First-principles data

Formula; Space group; Case; Functional; Remark; Result; experiment
2H-NbS2; P63/mmc; -; BEEF-vdW; -; lowest optical phonon at the zone centre (negative if imaginary) 18.78 cm⁻¹; -
LiAgZnSiSe₃Te; P1, triclinic; -; GGA-PBEsol; doubtful; hole mass (harmonic mean over directions) 0.634 m_e; -
SrMg3O4; Pm-3m; -; HSE; -; volume 11.8 Å³/atom; -
ottemannite (Sn₂S₃); -; uniaxially strained by +1% along [010]; r²SCAN; -; "energy relative to the unstrained cell 0.571 meV/atom; uniaxial stress, positive in tension 0.732 GPa"; -
Y₂MnNi₃Ge₄; C222, orthorhombic; -; PET-OMat-S (machine-learned potential); -; "shear modulus (Hill average) 52.63 GPa; Young's modulus (Hill average) 135.2 GPa; highest zone-centre vibration of the computed cell 306.1 cm⁻¹; energy of mixing from YMn2Ge2 and YNi2Ge2 in the I4/mmm structure 13.88 meV/atom; Poisson's ratio (Hill average) 0.285; longitudinal speed of sound in a polycrystal 4.948 km/s"; -
Nb2AlSb3; P-4m2; -; r²SCAN; doubtful; phonon-limited resistivity at 300 K 41.4 μΩ cm; -
In₅GaP₂Bi₄; C2, monoclinic; -; r²SCAN; -; volume 32.6 Å³/atom; -
TiOsAl₂; F-43m, cubic; -; LAK; -; mean electron effective mass 0.36 m_e; -
HgZn₃TeS₃; Cm, monoclinic; -; PET-OMAD-S (machine-learned potential); -; bulk modulus 63 GPa; -
Cs₄GaI₅; I4, tetragonal; -; RS-DDH+SOC; -; theoretical smallest direct gap 5.284 eV; -
BiCuOS; P4/nmm, tetragonal; -; MS-B86bl; -; formation energy -0.53 eV/atom; -
TiSi₄C₅; Cm, monoclinic; -; GGA-PBEsol; without LO-TO splitting; highest zone-center phonon frequency 1059 cm-1; -
BiInO3; R3c; -; GGA-PBEsol; -; "mean electronic relative permittivity 6.066; long-wavelength refractive index (mean over directions) 2.463; birefringence (extraordinary less ordinary index) -0.104"; -
NbMnPt₂; I4/mmm, tetragonal; -; GGA-PBEsol; not the ground state; formation energy -0.54 eV/atom; -
Sr4GeTeI2; P2/m; -3% uniaxial strain along [100]; r²SCAN; -; "lattice constant a 8.055 Å; lattice constant b 4.778 Å; lattice constant c 8.423 Å; density 4.355 g/cm³; mean distance to the nearest neighbour 3.213 Å; shortest distance from I to its first shell of neighbours 3.470 Å"; -
InGaZnO4; R3m; -3% uniaxial strain along [11-20]; optB88-vdW; -; theoretical band gap 1.02 eV; unstrained InGaZnO4 (R-3m): band gap 3.27 eV (powder, optical gap)
KRbTeSe; P3m1, trigonal; -; GGA-PBEsol; doubtful: the gap is so narrow that the bands may be inverted; hole mass (harmonic mean over directions) 1.155 m_e; -
BaMg₂As₂O₈; R-3, rhombohedral; P = 4.5 GPa; GGA-PBEsol; -; volume 12.0 Å³/atom; -
CuPt₄Al₅; P4/m, tetragonal; -; PET-MAD-S 1.6 (machine-learned potential); doubtful: it relaxed to a cell whose proportions differ from the given one's by over 8%; bulk modulus 152 GPa; -
TiWNiAl; F-43m; -; HSE; without LO-TO splitting; highest zone-center phonon frequency 315 cm-1; -
Pd2Ni; I4/mmm; +2% uniaxial strain along [001]; r²SCAN; -; mean transverse strain -0.793 %; -
1T-HfSe₂; P-3m1, trigonal; uniaxially strained by -1% along [0001]; rev-vdW-DF2; -; "energy relative to the unstrained cell 0.377 meV/atom; uniaxial stress, positive in tension -0.426 GPa"; -
Mg5CdS2Se2Te2; P1; -; r²SCAN; without LO-TO splitting; highest zone-center phonon frequency 336 cm-1; -
SrAuSb; P-6m2; -; PET-MAD-S 1.6 (machine-learned potential); -; lowest optical phonon at the zone centre (negative if imaginary) 36.06 cm⁻¹; -